Mg2CdZnO4 (C2/m), +2% biaxial strain in the (100) plane, other dimensions held
functional: r2SCAN
E_strain: 9.750 meV atom⁻¹
average in-plane stress (σxx + σyy)/2 (tensile > 0): 7.088 GPa

Sb2Se2Te (R3m, no. 160)
functional: GW (G0W0@PBE)
remark: doubtful: the step to a band edge, which was taken from another method's bands, may not hold here
computed band gap Eg: 0.2 eV

Pd3Ni4 (R-3m), spins alternating (11-20) planes
functional: PBEsol
highest spin magnetic moment among all atomic sites: 0.231 μB
E − E(FM start): 71.83 meV per Ni atom

HfZrO4 (Pc), +1% biaxial strain in the (100) plane
functional: r2SCAN
computed lowest direct bandgap: 4.421 eV

3C-silicon carbide
functional: PBEsol
ρ: 3.203 g/cc
average nearest-neighbor distance ⟨dNN⟩: 1.890 Å
lattice constant a: 4.364 Å
min. NN distance for Si: 1.890 Å
observed: density 3.2 g/cm³ (β, powder), a = 4.36 Å (3C, 298 K)

SmCuSn (P63mc, no. 186)
functional: PBEsol
volume per atom: 22 A^3/atom

NbSe2Br2 (C2/m, no. 12), +3.6% (001) biaxial strain
functional: LDA
electron effective mass: 0.53 m0

TaNbP2 (Pmm2), -1% uniaxial strain along [100]
functional: PBEsol
lattice constant a: 3.252 Å
length of lattice vector b: 3.328 Å
unit cell dimension c: 5.705 Å
ρ: 9.030 g/cc
average nearest-neighbor distance ⟨dNN⟩: 2.517 Å
shortest P nearest-neighbour distance: 2.515 Å

Pt4SiPb3 (Pm, no. 6), at the lattice parameters of Pt4SiGe3
functional: PBEsol
computed band gap Eg: 0.0 eV

PdNiSi2 (Pmc21, no. 26), +1% (100) biaxial strain
functional: MACE-MPA-0 (machine-learned potential)
volume per atom: 13 A^3/atom

Ru5Rh (C2/m, no. 12), +0.8% (001) biaxial strain
functional: PET-OMat-S (machine-learned potential)
volume per atom: 14 A^3/atom

SnGe4Si (P3m1, no. 156), -1.5% (11-20) biaxial strain
functional: GFN1-xTB (tight binding)
volume per atom: 25 A^3/atom

WMoSTe2Se (Pmn21, no. 31), +1.2% (010) biaxial strain
functional: PBE+D3(BJ)
electron effective mass: 0.47 m0

AgInBi (Imm2, no. 44), at the lattice parameters of AgInSn
functional: PBEsol
N(E) within ~0.2 eV of EF: 0.461 states/eV per atom
mean magnitude of the group velocity on the Fermi surface: 9.211 10⁵ m/s
free-carrier plasma energy averaged over all directions: 8.154 eV
⟨ρλ⟩ (orientational average): 9.037 10⁻¹⁶ Ω m²

Sn2C3 (R-3m, no. 166)
functional: LDA
N(E) within ~0.2 eV of EF: 0.244 states/eV per atom

SnSiO4 (P21, no. 4)
functional: PBE
electron effective mass: 0.60 m0

Y2CoIn8 (P4/mmm, no. 123)
functional: SevenNet-0 (machine-learned potential)
volume per atom: 24 A^3/atom

cubic STO, -3% (111) biaxial strain
functional: r2SCAN
electron effective mass: 0.57 m0
observed: SrTiO3 (Pm-3m): electron mass 1.8 mₑ (roughly, a density-of-states mass, at light doping, below 9 K, from the electronic specific heat, on Nb-doped single crystals)

Ba2BiTaO6 (I4/m), +2.4% uniaxial strain along [001]
functional: r2SCAN
E_strain: 5.896 meV atom⁻¹
uniaxial stress σ (positive in tension): 4.830 GPa

CdCoF4 (Cmmm, no. 65), collinear AFM, moments changing sign from one (010) plane to the next
functional: PBEsol+U
highest spin magnetic moment among all atomic sites: 2.804 μB

IrCu3Al8 (C222), +3% biaxial strain in the (010) plane, other dimensions held
functional: PET-OMAD-S (machine-learned potential)
E_strain: 18.90 meV atom⁻¹
average in-plane stress (σxx + σyy)/2 (tensile > 0): 6.324 GPa

SnZnSe2 (P-6m2)
functional: HSE06
computed band gap Eg: 0.8 eV

barium zirconium sulfide (P63/mmc, no. 194)
functional: PET-OMat-S (machine-learned potential)
remark: without LO-TO splitting
highest Γ-point phonon frequency: 354 cm-1

hafnia (P42/nmc, no. 137)
functional: PET-OMAD-S (machine-learned potential)
lowest optical phonon frequency at Γ (imaginary shown as negative): 88.11 cm-1